First-principles data

YCo2In intermetallic [Pmma, no. 51], (101) face, top layer Y, then Co by DFT (r2SCAN) => work function 3.09 eV
Y2OS2 [P21/c, no. 14], Nd-for-Y substitution (Nd_Y), 4e Wyckoff site, (x, y, z) = (0.36, 0.55, 0.25) by r²SCAN with HSE06 band edges => unpaired electrons outside 4f shells (charge +1) 1, unpaired electrons outside 4f shells (charge 0) 0.00
barium rhodium silicide (BaRh2Si9) [C2/c, no. 15], Ba vacancy defect (v_Ba), in the growth regime where the defect forms most readily by r²SCAN with HSE06 band edges => formation energy with Fermi level at valence band top (charge 0) 2.50 eV, formation energy with Fermi level at valence band top (charge -1) 2.50 eV, formation energy with Fermi level at valence band top (charge -2) 2.51 eV
Sr3Fe2O7 [I4/mmm] by r²SCAN+U => site moments (Fe) 3.48 μB; vs expt.: ordered moment = 3.58 μB (for Fe, give or take 0.11, the in-plane moment of an elliptical helix, smaller along c, at 10 K, by neutron diffraction, on a single crystal)